{"formula": "TaW6", "sg": "Fmmm, #69", "xc": "PBEsol", "formation energy [eV per atom]": -0.04}
{"formula": "ordered Sn0.5Si0.5O2", "sg": "P2, #3", "case": "P = 1.5 GPa", "xc": "MACE-MPA-0 (machine-learned potential)", "volume [Å³ per atom]": 14.2}
{"formula": "ordered InP0.5As0.5", "sg": "P-4m2, #115", "case": "+2% axial strain along [001] at fixed cross-section", "xc": "GFN1-xTB (tight binding)", "remark": "without LO-TO splitting", "highest zone-center phonon frequency [cm⁻¹]": 315}
{"formula": "InSe", "case": "atomically thin sheet, strained -1.5% along both in-plane axes", "xc": "PBE+D3(BJ)+SOC", "hole mass (harmonic mean over directions) [m_e]": 5.811}
{"formula": "InScO3", "sg": "R3c, #161", "xc": "r2SCAN", "calculated smallest direct gap [eV]": 3.509}
{"formula": "HfTi2VO8", "sg": "Pm, #6", "case": "+2.4% axial strain along [100] at fixed cross-section", "xc": "PET-OMat-S+D3(BJ) (machine-learned potential)", "energy relative to the unstrained cell [meV/atom]": 5.166, "uniaxial stress, positive in tension [GPa]": 6.137}
{"formula": "ordered InP0.75As0.25", "sg": "P3m1, #156", "xc": "SevenNet-l3i5 (machine-learned potential)", "volume [Å³ per atom]": 27.2}
{"formula": "GePbCSn", "sg": "R3m, #160", "xc": "PBEsol", "density [g/cm³]": 7.710, "mean distance to the nearest neighbour [Å]": 2.353, "lattice constant a [Å]": 3.461, "lattice constant c [Å]": 25.57, "mean distance from the Pb site to its first shell of neighbours [Å]": 2.377}
{"formula": "8H-ZnS", "sg": "P63mc, #186", "case": "(0001) biaxial strain, ε∥ = +1.6%, ε⊥ = 0", "xc": "LDA", "calculated band gap [eV]": 2.02, "expt.": "unstrained ZnS (8H, P63mc): band gap 3.83 eV"}
{"formula": "GaVO4", "sg": "Cmmm, #65", "xc": "PBEsol", "formation energy [eV per atom]": -2.13}
{"formula": "YNiBi", "sg": "F-43m", "case": "on the lattice of YPtBi", "xc": "PBE", "Poisson's ratio (Hill average)": 0.221, "longitudinal speed of sound in a polycrystal [km/s]": 3.386, "transverse speed of sound in a polycrystal [km/s]": 2.026, "elastic Debye temperature [K]": 226.7}
{"formula": "GaS", "case": "atomically thin sheet, strained +3% along both in-plane axes", "xc": "LDA", "ionization potential [eV]": 6.30}
{"formula": "NbMoS4", "sg": "Cm", "xc": "rVV10", "density of states within about 0.2 eV of the Fermi level [states/eV per atom]": 0.506, "shear modulus (Hill average) [GPa]": 32.02, "Young's modulus (Hill average) [GPa]": 80.46, "Poisson's ratio (Hill average)": 0.256}
{"formula": "TiVCo2Si2", "sg": "P21/m, #11", "case": "(001) plane strained biaxially by +2%", "xc": "LDA", "lattice constant a [Å]": 6.041, "lattice constant b [Å]": 3.654, "lattice constant c [Å]": 6.624, "density [g/cm³]": 6.197, "mean distance to the nearest neighbour [Å]": 2.335, "shortest distance from Co to its first shell of neighbours [Å]": 2.232}
{"formula": "RbBe2BO3F2", "sg": "R32", "case": "at 5 GPa", "xc": "PET-OMat-S (machine-learned potential)", "volume [Å³ per atom]": 11.5, "expt.": "RbBe2BO3F2 (R32) at ambient pressure: volume 12.53 Å³/atom (293 K, diffraction)"}
{"formula": "Mn2PdCdSb2", "sg": "Pm, #6", "xc": "PBEsol", "remark": "doubtful: the cells may differ in a second way, such as a distortion that only some of them made, so their differences needn't come from the stated change", "volume [Å³ per atom]": 19.5}
{"formula": "BiAlO3", "sg": "R-3, #148", "xc": "PBEsol", "remark": "doubtful", "volume [Å³ per atom]": 14.1}
{"formula": "TiTaAl4", "sg": "Amm2, #38", "case": "-2% [010] uniaxial strain", "xc": "PET-MAD-S 1.6 (machine-learned potential)", "volume [Å³ per atom]": 15.6}
{"formula": "ZrMoPt4Si6", "sg": "Pm, #6", "case": "+0.75% [001] uniaxial strain", "xc": "WC", "density of states within about 0.4 eV of the Fermi level [states/eV per atom]": 0.284}
{"formula": "HgAsSe2", "sg": "R-3m, #166", "xc": "WC", "density of states within about 0.2 eV of the Fermi level [states/eV per atom]": 0.451, "mean Fermi velocity [10⁵ m/s]": 7.673}
{"formula": "Ti3Mo2Cu5", "sg": "P3m1", "xc": "EAM (force field)", "shear modulus (Hill average) [GPa]": 30.74, "Young's modulus (Hill average) [GPa]": 84.15, "elastic constant C11 [GPa]": 138.2, "elastic constant C12 [GPa]": 98.28, "elastic constant C13 [GPa]": 73.11, "elastic constant C33 [GPa]": 198.6}
{"formula": "K2CoI4", "sg": "P21/m", "case": "+1.6% biaxial strain in the (001) plane, other dimensions held", "xc": "SevenNet-l3i5 (machine-learned potential)", "energy relative to the unstrained cell [meV/atom]": 1.138, "mean in-plane stress, positive in tension [GPa]": 0.256}
{"formula": "cubic CaTiO3", "sg": "Pm-3m", "xc": "PBE", "calculated smallest direct gap [eV]": 2.409, "expt.": "CaTiO3 (orthorhombic perovskite, Pnma): smallest direct gap 3.5 eV (Gamma-Gamma, approximate)"}
{"formula": "InBNSb", "sg": "P3m1", "case": "+1.5% biaxial strain in the (11-20) plane", "xc": "r2SCAN", "remark": "doubtful: it includes the strain energy of another functional's geometry", "energy relative to the unstrained cell [meV/atom]": 3.641}